Q: What does r2SCAN, without spin-orbit coupling, over all directions give for Li2GeS3 (lithium metathiogermanate) in Cmc2_1?
A: The mean electron mass is 0.84 m_e.

Q: What does r2SCAN+rVV10 give for MgGe2As2Se2 in R-3m?
A: The energy of formation is -0.5 eV/atom.

Task: estimate the r2SCANh result for LiNbO2F2 in P21 (remark: without LO-TO splitting).
Answer: top optical phonon 927 cm-1

Task: estimate the DFT-r2SCAN result for ThHg3 in P6_3/mmc.
Answer: volume 25 Å³/atom
When it is measured, the volume is 23.94 Å³/atom (diffraction).

Q: What does QSGW with the vertex give for Be3SiAs2Se2 in P-4m2?
A: The band gap by QSGW with the vertex is 2.69 eV and the least direct gap by QSGW with the vertex is 2.69 eV.

Task: estimate the DFT-HSE06 result for ZnGaPS in P3m1.
Answer: calculated band gap 1.9 eV

Task: estimate the DFT-r2SCAN result for the (113) surface of CoSc2RhTe2 in P-4m2 (no spin).
Answer: surface energy 1.2 J/m2

Q: What does r2SCAN+rVV10 give for NaDyS2 (10-14) in R-3m (remark: 4f levels left out)?
A: The ionization energy is 5.4 eV.